DFT results

When Al2Ga3N3As2 (C2) (-1.5% biaxial strain in the (001) plane) is calculated with HSE06, the cell volume per atom is 14.4 Å³ per atom.
When C21H12OSe2 (#13) is calculated with BEEF-vdW (remark: doubtful: the cells may differ in a second way, such as a distortion that only some of them made, so their differences needn't come from the stated change), the cell volume per atom is 12.2 Å³ per atom.
We ran LDA on KSrGeO3F (#187) and found that its cell volume per atom is 17.8 Å³ per atom.
We ran PBEsol on Sn7Ge7Si2 (#156) (-2% equibiaxial strain in (10-10)) and found that its cell volume per atom is 26.6 Å³ per atom.
We ran GFN1-xTB (tight binding) on hexagonal close-packed palladium and found that its cell volume per atom is 15.9 Å³ per atom. Experimentally, Pd (Fm-3m) has a volume of 14.71 Å³/atom (diffraction).
When MnRh2In (#123) (+2% equibiaxial strain in (001)) is calculated with SevenNet-0 (machine-learned potential), the cell volume per atom is 15.7 Å³ per atom.
When Ge4Zn2O4Br3Cl (#1) is calculated with rev-vdW-DF2, the cell volume per atom is 18.7 Å³ per atom.
We ran MACE-MPA-0 (machine-learned potential) on Pd5Cu3 (P4/mmm) and found that its cell volume per atom is 14.3 Å³ per atom.